Within PBEsol, ordered Hf0.75Zr0.25O2 [P-42m] (-1% (001) biaxial strain) (remark: without LO-TO splitting) is found to have an ω_max(Γ) of 735 cm⁻¹.
ordered Sn0.75Si0.25O2 [P2] was studied in rigid-ion Morse (force field) (remark: without LO-TO splitting), where its ω_max(Γ) equals 875 cm⁻¹.
Within r²SCAN, Nb2CSn MAX phase [P63/mmc] (remark: without LO-TO splitting) is found to have an ω_max(Γ) of 622 cm⁻¹.
Within PBEsol, Nb2C (diniobium carbide) [P-3m1] (+0.5% (0001) biaxial strain) (remark: without LO-TO splitting) is found to have an ω_max(Γ) of 625 cm⁻¹.
When unstrained ZnS (F-43m) is measured, the highest zone-centre phonon is 277 cm⁻¹ (Raman scattering at room temperature). cubic zinc sulfide (-3.6% biaxial strain in (001), no Poisson relaxation) was studied in PBE (remark: without LO-TO splitting), where its ω_max(Γ) equals 304 cm⁻¹.
HfSnS2Se2 [P3m1] was studied in rVV10 (remark: without LO-TO splitting), where its ω_max(Γ) equals 306 cm⁻¹.
Within SevenNet-0 (machine-learned potential), Al4PBi2Sb [P3m1] (remark: without LO-TO splitting) is found to have an ω_max(Γ) of 404 cm⁻¹.
Within optB88-vdW, rock-salt molybdenum mononitride (remark: without LO-TO splitting) is found to have an ω_max(Γ) of 95 cm⁻¹.
Fe2CoNi [P4/mmm] (on the lattice of Fe2CoPd) was studied in PET-OMat-S (machine-learned potential) (remark: without LO-TO splitting), where its ω_max(Γ) equals 228 cm⁻¹.
MgZn2O3 (magnesium zinc oxide) [P3m1] was studied in PBEsol (remark: without LO-TO splitting), where its ω_max(Γ) equals 582 cm⁻¹.
Within MACE-MPA-0 (machine-learned potential), Y2HfGeO7 [Cm] (remark: without LO-TO splitting) is found to have an ω_max(Γ) of 816 cm⁻¹.
Mg3P2 (magnesium phosphide) [Pn-3m] (+1.5% (111) biaxial strain) was studied in PBE (remark: without LO-TO splitting), where its ω_max(Γ) equals 370 cm⁻¹.
Within PET-OMat-S (machine-learned potential), B2 nickel monoaluminide (remark: without LO-TO splitting) is found to have an ω_max(Γ) of 293 cm⁻¹.
Within PBE, In2CTe [R3m] (-2% biaxial strain in the (0001) plane) (remark: without LO-TO splitting) is found to have an ω_max(Γ) of 475 cm⁻¹.
Within SevenNet-0 (machine-learned potential), K2Li2OI2 [I4/mmm] (remark: without LO-TO splitting) is found to have an ω_max(Γ) of 699 cm⁻¹.
PtCdAl2 intermetallic [P-3m1] was studied in PET-OMAD-S (machine-learned potential) (remark: without LO-TO splitting), where its ω_max(Γ) equals 331 cm⁻¹.
Within PBE, MgS2 (magnesium sulfide) [P63/mmc] (remark: without LO-TO splitting) is found to have an ω_max(Γ) of 493 cm⁻¹.
Within LDA, ordered Ge0.5Si2.5N4 [I-4] (remark: without LO-TO splitting) is found to have an ω_max(Γ) of 951 cm⁻¹.
ordered Ga0.5Al0.5P0.5Sb0.5 [R3m] (-1% (0001) biaxial strain) was studied in MACE-MPA-0 (machine-learned potential) (remark: without LO-TO splitting), where its ω_max(Γ) equals 387 cm⁻¹.
A 2D form of ordered MoSeTe0.5S0.5 (under an in-plane biaxial strain of +3%) was studied in CHGNet 0.3.0 (machine-learned potential) (remark: without LO-TO splitting), where its ω_max(Γ) equals 278 cm⁻¹.
Within PET-OMat-S (machine-learned potential), ordered GaTe0.5S0.5 [R-3m] (remark: without LO-TO splitting) is found to have an ω_max(Γ) of 142 cm⁻¹.
CaF2-type PtGa2 (+1.6% (001) biaxial strain) was studied in SevenNet-0 (machine-learned potential) (remark: without LO-TO splitting), where its ω_max(Γ) equals 151 cm⁻¹.
Within r2SCAN+D3(BJ)-ATM, ordered W0.5Mo0.5S1.5Se0.5 [P3m1] (remark: without LO-TO splitting) is found to have an ω_max(Γ) of 448 cm⁻¹.
Within SevenNet-l3i5 (machine-learned potential), Ag5CuSn6 intermetallic [P-3m1] (remark: without LO-TO splitting) is found to have an ω_max(Γ) of 175 cm⁻¹.
Experiment gives GaAs (F-43m) a highest zone-centre phonon of 267.5 cm⁻¹ (zone-centre TO phonon). zinc-blende GaAs [F-43m] was studied in SevenNet-0 (machine-learned potential) (remark: without LO-TO splitting), where its ω_max(Γ) equals 217 cm⁻¹.
When unstrained SiO2 (P42/mnm) is measured, the highest zone-centre phonon is 966.2 cm⁻¹ (Raman). high quartz (silica) (+1% (0001) biaxial strain) was studied in PBEsol (remark: without LO-TO splitting), where its ω_max(Γ) equals 1169 cm⁻¹.
Within PET-OMat-S (machine-learned potential), BaNiHfO4 (barium nickel hafnium oxide) [I4mm] (remark: without LO-TO splitting) is found to have an ω_max(Γ) of 611 cm⁻¹.
Within PBE+D3(BJ), GaB3N2P2 [Imm2] (remark: without LO-TO splitting) is found to have an ω_max(Γ) of 1208 cm⁻¹.
cubic cesium tin bromide [Pm-3m] (-2% [110] uniaxial strain) was studied in PET-OMat-S (machine-learned potential) (remark: without LO-TO splitting), where its ω_max(Γ) equals 55 cm⁻¹.
NiAg3 [P4/mmm] (-0.5% uniaxial strain along [110]) was studied in PBEsol (remark: without LO-TO splitting), where its ω_max(Γ) equals 222 cm⁻¹.
A 2D form of Ge2P2Te was studied in PBEsol (remark: without LO-TO splitting), where its ω_max(Γ) equals 372 cm⁻¹.
Within PET-MAD-S 1.6 (machine-learned potential), Hg2SSe [P3m1] (-3.6% biaxial strain in the (0001) plane, other dimensions held) (remark: without LO-TO splitting) is found to have an ω_max(Γ) of 275 cm⁻¹.